Simulation summary

formula	symmetry	case	measured	functional	remark	result
monoclinic Mo2S3Te	P21/m	-	-	HSE06	-	calculated band-gap energy 0.9 eV
beta-GaSe	P63/mmc	As substituting for Se, 1 in 16	-	LDA	doubtful	total spin moment per cell 0.000 μB; largest single-site spin moment (m_max) 0.000 μB
rhombohedral In2NSb	R3m	-	-	PBEsol+D3(BJ)	-	density of states within about 0.2 eV of the Fermi energy 0.362 states/eV per atom
Sb4S3Se3	Pmn21	-	-	PBE+D3(BJ)	-	cell volume per atom 25 Å3/atom
orthorhombic cesium sulfide (Cs2S3)	Cmc21	(100) slab, 15.1 Å thick film	-	LDA	-	E_vac − E_VBM 4.3 eV
Cu3Se2	P-421m	P substituting for Se, 12.5% P	-	revPBE	doubtful: the average over energy may be far from the value at the Fermi level itself, and can even change the other way	density of states within about 0.4 eV of the Fermi energy 0.537 states/eV per atom
Lu	P63/mmc	(0001) surface, 8.0 Å film	-	PET-MAD-S 1.6 (machine-learned potential)	-	surface energy σ 1.3 J/m^2
monoclinic AlAsGaIn2Sb3	Cm	-	-	PET-OMAD-S (machine-learned potential)	-	heat of formation -0.1 eV atom⁻¹
trigonal As2Ga3P(11-20) surface	P3m1	3.9 Å thick film	-	PBEsol	-	CBM depth below vacuum 3.7 eV
monoclinic As2GaIn3PSb	Pm	-	-	PBE	-	heat of formation -0.2 eV atom⁻¹
monoclinic Ag2As2S3SeTe2	Cm	-	-	PET-OMat-S (machine-learned potential)	doubtful: the cell and its end members may not have kept one structure	energy relative to the composition-weighted average of Ag2As2S3Te3 and Ag2As2S3Se3 in their Cm forms -0.059 meV/atom
orthorhombic SiSnTi2	Pmn21	-	-	PET-MAD-S 1.6 (machine-learned potential)	-	heat of formation -0.4 eV atom⁻¹
orthorhombic niobium tungsten vanadium oxide (Nb2WVO8)	Cmm2	-	-	PET-OMat-S (machine-learned potential)	not the ground state; doubtful: it relaxed to a cell whose proportions differ from the given one's by over 8%	cell volume per atom 12 Å3/atom
monoclinic scandium indium nitride (ScInN2)	C2/m	(010) slab, 8.1 Å thick film	-	PBE	doubtful: it includes the strain energy of another functional's geometry	surface energy σ 2.0 J/m^2
monoclinic AlCu intermetallic	C2/m	(100) slab, 4.3 Å thick film	-	PET-OMat-S (machine-learned potential)	-	surface energy σ 0.8 J/m^2
Ga5P2As3	R3m	N substituting for P (site 2 of 2), 1 in 8	undoped GaAs0.6P0.4 (alloy, F-43m): band gap = 1.91 eV (300 K)	B3LYP	-	calculated widest gap in the density of states around E_F 0.900 eV; calculated energy gap between occupied and unoccupied states 0.900 eV